Simulation summary

| Formula | Space group | System | Method | Remark | Result | lab value |
|---|---|---|---|---|---|---|
| vanadium(III) chloride (VCl3) | C2/m | sheet, 1-layer slab | r2SCAN+D3(BJ) | doubtful | electron affinity χ 6.08 eV | - |
| Cd5Zn3S7Se | P3m1 | substitutional P impurity at the S site (P_S) (site 5 of 7), 1 out of 21 | r2SCAN+rVV10 | - | computed largest eigenvalue gap in the neighborhood of the Fermi level 1.408 eV; computed energy of the lowest unoccupied state relative to the highest occupied state 0.000 eV | - |
| Ta2W4PS9Se2 | P1 | pair arrangement: intermediate | rev-vdW-DF2 | doubtful: it includes the strain energy of another functional's geometry | pair interaction energy E_int (negative values indicate attraction) 0.004 eV | - |
| Ti4MoCo3 | P4/mmm | substitutional Sc impurity at the Ti site (Sc_Ti) (next to 4 Co, 4 Mo and 6 Ti), 1 out of 16 | DFT-r2SCAN | - | density of states within about 0.4 eV of the Fermi energy 0.952 states/eV per atom | - |
| Ni2CuAl4(11-20) | R3m | t_film = 6.9 Å | DFT (LDA) | - | density of states within about 0.2 eV of the Fermi energy 0.553 states/eV per atom | - |
| Ru3CoAl4(100) | I4/mmm | t_film = 4.2 Å | vdW-DF-cx | - | total magnetic moment per atom 0.25 μ_B/atom | - |
| HfAl | - | (110) film, approx. thickness 12 Å, Ta instead of the outermost Hf | DFT (LDA) | - | WF 4.12 eV | - |
| Ti4InSbN2(11-20) | P-6m2 | t_film = 7.9 Å | DFT-PBEsol | - | E_surf 1.72 J m-2 | - |
| Li2SeI6 | R-3 | - | r2SCAN+D3(BJ) | - | mean atomic volume 33.1 Å³/atom | - |
| Ta5Mo3 | P4/mmm | neutral Mo-on-Ta antisite (Mo_Ta) (site 3 of 3), supercell size: 32 atoms | r2SCAN+SOC | - | density of states within about 0.4 eV of the Fermi energy 0.850 states/eV per atom | - |
| Fr2CuF5 | P4/mmm | substitutional O impurity at the F site (O_F) (5-fold site), 20% O substitution | BLYP+U | - | highest spin moment of any atom 1.180 Bohr magnetons | - |
| Rh2InSn | I4/mmm | (100) surface, 8.7 Å film | DFT-HSE06 | - | computed energy band gap 0.00 eV | - |
| Sc5ZrN6 | C2/m | substitutional O impurity at the N site (O_N) (site 2 of 2), 1 out of 18 | DFT-HSE06 | - | density of states within about 0.4 eV of the Fermi energy 0.139 states/eV per atom | - |
| CaIr2O6 | P-31m | - | MVS | - | density of states within about 0.2 eV of the Fermi energy 0.465 states/eV per atom; spin polarization P close to the Fermi level -92.22 %; highest spin moment of any atom 1.100 Bohr magnetons | - |
| TaPt(001) | Pmma | t_film = 5.0 Å | r2SCAN+SOC | - | E_surf 2.42 J m-2 | - |
| SrCu2B2O6 | I4/mcm | substitutional Al impurity at the B site (Al_B), 1 out of 8 | PBEsol+DMFT | not the ground state | highest long-lived on-site d-electron moment in the paramagnetic (PM) phase 0.850 Bohr magnetons; largest instantaneous d-shell moment m_inst 0.939 Bohr magnetons | - |
| Ba4InO | - | (001) film, ~9 Å thick, indexed on the ordered crystal's axes | rev-vdW-DF2 | - | density of states within about 0.2 eV of the Fermi energy 1.195 states/eV per atom | - |
| potassium tetrafluoromanganate(III) (KMnF4) | P21/c | - | BEEF-vdW | - | highest spin moment of any atom 3.687 Bohr magnetons | ordered moment = 2.83 μB (for Mn, 1.5 K, neutron powder diffraction) |
| In2S3 | R-3c | (11-20) surface, 9.9 Å film | HSE12s | - | IP 6.90 eV | - |
| Mg2ZrTi | P4mm | (110) surface, 10.5 Å film | DFT (LDA) | - | density of states within about 0.2 eV of the Fermi energy 1.219 states/eV per atom | - |
| Y4SnSbSeS | P2/m | - | PET-OMat-S (machine-learned potential) | - | mean atomic volume 26.4 Å³/atom | - |
| Nb3Ir | Pm-3n | Re substituting for Ir, 1 in 8 | DFT-HSE06 | doubtful | substitution energy E_sub 1.09 eV | - |
| K2PbSnAs2 | P3m1 | - | DFT-HSE06 | - | ΔEf -0.41 eV per atom | - |
| Co2Pd3Ni4(001) | C2/m | t_film = 11.0 Å | DFT-HSE06 | doubtful: it includes the strain energy of another functional's geometry | E_surf 1.33 J m-2 | - |
| Hf4PtSe6Te4 | P3m1 | neutral Se vacancy defect (Vac_Se) (site 2 of 6), 45 atoms per supercell, pure elements as reference | HSE06+D3(BJ) | doubtful: it includes the strain energy of another functional's geometry | defect formation energy 4.46 eV | - |
| YWO4 | C2/c | - | DFT-PBEsol | - | computed energy band gap 0.00 eV | - |
| PdNb2S6 | C2/m | - | optB88-vdW | - | density of states within about 0.4 eV of the Fermi energy 0.169 states/eV per atom | - |
| HfTa5W6 | C2/m | neutral O in an interstitial position (O_i), supercell size: 24 atoms | mBEEF | - | density of states within about 0.4 eV of the Fermi energy 0.678 states/eV per atom | - |
| Cs3AuO | P63/mmc | - | DFT-PBEsol | - | ΔEf -0.75 eV per atom | - |
| Ca6SnSiNF | F-43m | - | PET-MAD-S 1.6 (machine-learned potential) | - | bulk elastic modulus 50 GPa | - |
| BeHgS2(100) | Pmn21 | t_film = 5.5 Å | DFT (LDA) | - | IP 6.29 eV | - |
| Mg2TiIr5B2 | P4/mbm | substitutional Pt impurity at the Ir site (Pt_Ir) (4-fold site), 1 out of 20 | r2SCAN+SOC | - | density of states within about 0.4 eV of the Fermi energy 0.197 states/eV per atom | - |